crystal; symmetry; theory; result; expt.
defect chalcopyrite Ga2HgS4; -; DFT-r2SCAN; "shear modulus G 23 GPa; Young's modulus (Y) 59 GPa"; -
scheelite-type MoO4Sr; #88; r2SCANh, of the electrons alone, at long wavelengths; "double refraction 0.001; RI 1.832"; refractive index = 1.91 (at 589 nm)
C2H5N3S2; #4; r2SCAN+rVV10; formation energy -0.17 eV per atom; -
natisite-type GeNa2O5Ti; -; phonons at Γ and the response to a field (r2SCAN); "AMSET input static dielectric constant ε_0 10.7; effective polar optical phonon energy 53 meV"; -
CaCu4In; #216; r2SCAN, from the Fermi surface; mean intraband plasma frequency 5.19 eV; -
TiTa5C3; C2/m; DFT-r2SCAN; magnetic moment per atom 0.00 Bohr magnetons per atom; -
Sm2O2Se; P-3m1; HSE06+D3; average volume per atom 17.9 A^3/atom; volume = 18.36 Å³/atom (diffraction)
As4CaMgSn2; #82; r2SCAN+rVV10; K_0 48 GPa; -
AuLa4Te3; #65; DFT-r2SCAN; average volume per atom 33.5 A^3/atom; -
GeSc2Te4; #10; r2SCAN+rVV10; theoretical band gap 0.66 eV; -
karrooite (MgO5Ti2); #63; r2SCAN+U; average volume per atom 11.4 A^3/atom; volume = 11.37 Å³/atom (diffraction)
Al3Th(30-31) surface; #194; DFT-r2SCAN; work function φ 3.68 eV; -
LiBaSb; P63/mmc; DFT-r2SCAN; r2SCAN Boltzmann-transport lattice thermal conductivity κ_l along the best-conducting direction at 300 K 3.70 W m⁻¹ K⁻¹; -
Fe3Mn2Pb; #141; DFT-r2SCAN; average volume per atom 14.9 A^3/atom; -
Ga2Te5; #87; r2SCAN+rVV10; r2SCAN Boltzmann-transport lattice thermal conductivity κ_l along the best-conducting direction at 300 K 4.28 W m⁻¹ K⁻¹; -
Bi6O12V; #148; DFT-r2SCAN; average volume per atom 14.7 A^3/atom; -